DFT-r2SCAN predicts that the (110) surface of ZrAuIn (F-43m) (11.3 Å film) has a calculated E_gap of 0.00 eV. DFT-PBEsol gives the Sc-Rh-Au compound Sc3RhAu2 (P4/mmm) (remark: doubtful) an electronic density of states near the Fermi level (within about 0.2 eV) of 0.769 states/eV per atom. DFT-PBEsol gives the Ga5PAs4(1 0 0) surface (Imm2) (film thickness 6.0 Å) a calculated minimum direct band gap of 0.444 eV. Measurements on bulk GaP0.2As0.8 (alloy, F-43m) find a band gap of 1.65 eV (300 K, direct, electroreflectance). vdW-DF-cx gives a neutral W vacancy in WRh5 (P-62m) (36-atom cell, W-rich) (remark: doubtful: it includes the strain energy of another functional's geometry) an energy of formation of 3.79 eV. DFT-r2SCAN gives Ta substituting for W in Na2WO4 (I41/amd) (1 in 4) a net magnetic moment of the simulation cell (spin only) of 1 μ_B and a largest on-site spin moment of 0.208 μ_B. HSE12 predicts that the MgGa2GeN4(1 0 0) surface (I-42m) (film thickness 6.9 Å) has an electron affinity of 5.71 eV. DFT-HSE06 gives the (10-11) face of molybdenum nitride (Mo3N2) (R-3m) (film thickness 7.3 Å) (remark: doubtful: it includes the strain energy of another functional's geometry) a γ_surf of 2.83 J/m². r2SCAN-L gives 1T-NbSe2 (P-3m1) an electronic density of states near the Fermi level (within about 0.4 eV) of 0.568 states/eV per atom. PET-OMat-S (machine-learned potential) predicts that W4Ni9 (R-3m) has a c44 of 76.91 GPa, a ν_H of 0.328, a polycrystalline longitudinal sound velocity of 5.345 km s⁻¹, a shear sound speed (polycrystalline) of 2.702 km s⁻¹ and a θ_D from the mean sound velocity of 391.6 K. DFT-PBEsol gives the (0 0 1) face of V-Al compound V5Al2 (C2/m) (film thickness 13.2 Å) a work function of 3.70 eV. DFT-r2SCAN predicts that neutral tin on the palladium site (Sn_Pd) in Pd-Au-Sn compound PdAu2Sn2 (C2/c) (30-atom supercell, elemental reference states) has an energy of formation of 1.31 eV. MACE-MPA-0 (machine-learned potential) gives MnSn4Te4Se (I4) a heat of formation of -0.30 eV per atom. DFT (LDA) gives a lead substitutional on arsenic (Pb_As) in cadmium arsenide (CdAs2) (I4_122) (1 out of 16) (remark: doubtful) a net magnetic moment of the simulation cell (spin only) of 0.001 μ_B and a largest on-site spin moment of 0.000 μ_B. DD-r2SCANH gives K2Na3AuO4 (C2/m) a calculated largest energy gap near the Fermi level of 4.790 eV and a calculated ε(lowest unoccupied) − ε(highest occupied) of 4.790 eV. HISS+SOC predicts that the PBr5(0 1 0) surface (Pbcm) (film thickness 8.8 Å) has a calculated E_gap of 3.00 eV. DFT-HSE06 predicts that the Mg-Ir-Pd compound Mg5IrPd4 (P4/mmm) has an electronic density of states near the Fermi level (within about 0.4 eV) of 0.230 states/eV per atom. r2SCAN+SOC predicts that tantalum niobium carbide (TaNb3C2) (Pmn2_1) has an electronic density of states near the Fermi level (within about 0.4 eV) of 0.308 states/eV per atom. DFT-r2SCAN predicts that the Sr-Mg-Pd compound SrMgPd (Pnma) has an electronic density of states near the Fermi level (within about 0.4 eV) of 0.421 states/eV per atom. DFT-r2SCAN gives wurtz-kesterite Cu2ZnSiS4 a cell length a of 6.112 angstrom, a lattice parameter b of 6.369 angstrom and a c lattice constant of 9.573 angstrom. When it is measured, a = 6.134 Å (synchrotron powder X-ray diffraction, on the paper's own axes). SCAN+rVV10 gives SnGe2SiTe4S4 (P2) (remark: doubtful: it includes the strain energy of another functional's geometry) a heat of formation of -0.24 eV per atom. optB88-vdW predicts that the (100) surface of Ag4ZnIn2 (C2/m) (11.6 Å film) has a calculated E_gap of 0.00 eV. DFT-PBEsol predicts that the (11-20) face of manganese nitride (Mn3N) (P-6m2) (film thickness 3.8 Å) (remark: doubtful) has a work function of 4.07 eV. DFT-r2SCAN gives a neutral P-on-Cu antisite in LaCu4P3 (P4/mmm) (32-atom cell, from the pure elements) an energy of formation of 1.50 eV. vdW-DF-C09 gives a platinum substitutional on aluminum (Pt_Al) (site 1 of 3) in Al4CO4 (Cmc2_1) (1 out of 24) a net magnetic moment of the simulation cell (spin only) of 1 μ_B and a largest on-site spin moment of 0.341 μ_B. DFT-HSE06 gives the (11-20) face of lanthanum scandium selenide (LaScSe2) (R-3m) (film thickness 7.9 Å) (remark: doubtful: it includes the strain energy of another functional's geometry) a γ_surf of 0.86 J/m². PET-MAD-S 1.6 (machine-learned potential) predicts that neutral iridium on the tantalum site (Ir_Ta) in La-Ta-Ir compound LaTa2Ir2 (I4/mmm) (25-atom supercell, elemental reference states) has an energy of formation of -0.51 eV. B1WC predicts that Mg6Zn2SeS5Te2 (Fmm2) (remark: doubtful: it includes the strain energy of another functional's geometry) has a mixing enthalpy with respect to Pmm2 Mg3ZnSe3Te and Pmm2 Mg3ZnS3Te of 4.849 meV atom⁻¹. DFT (LDA) gives the (010) surface of In2Ga3P4As (Cm) (6.0 Å film) (remark: doubtful: it includes the strain energy of another functional's geometry) a γ_surf of 0.87 J/m². HISS gives a neutral Pb interstitial in Ca2ZrPbO6 (R3) (40-atom cell) a calculated largest energy gap near the Fermi level of 2.536 eV and a calculated ε(lowest unoccupied) − ε(highest occupied) of 2.536 eV. DFT-r2SCAN gives the Nb-Mo compound NbMo2 (I4/mmm) an average volume per atom of 16.3 Å3/atom. DFT-r2SCAN predicts that the (0 1 0) face of hafnium niobium molybdenum carbide (HfNb2MoC4) (C2/m) (film thickness 7.9 Å) has a work function of 3.69 eV. BEEF-vdW predicts that TaNb4Mo5 (P4/mmm) has an electronic density of states near the Fermi level (within about 0.2 eV) of 0.667 states/eV per atom.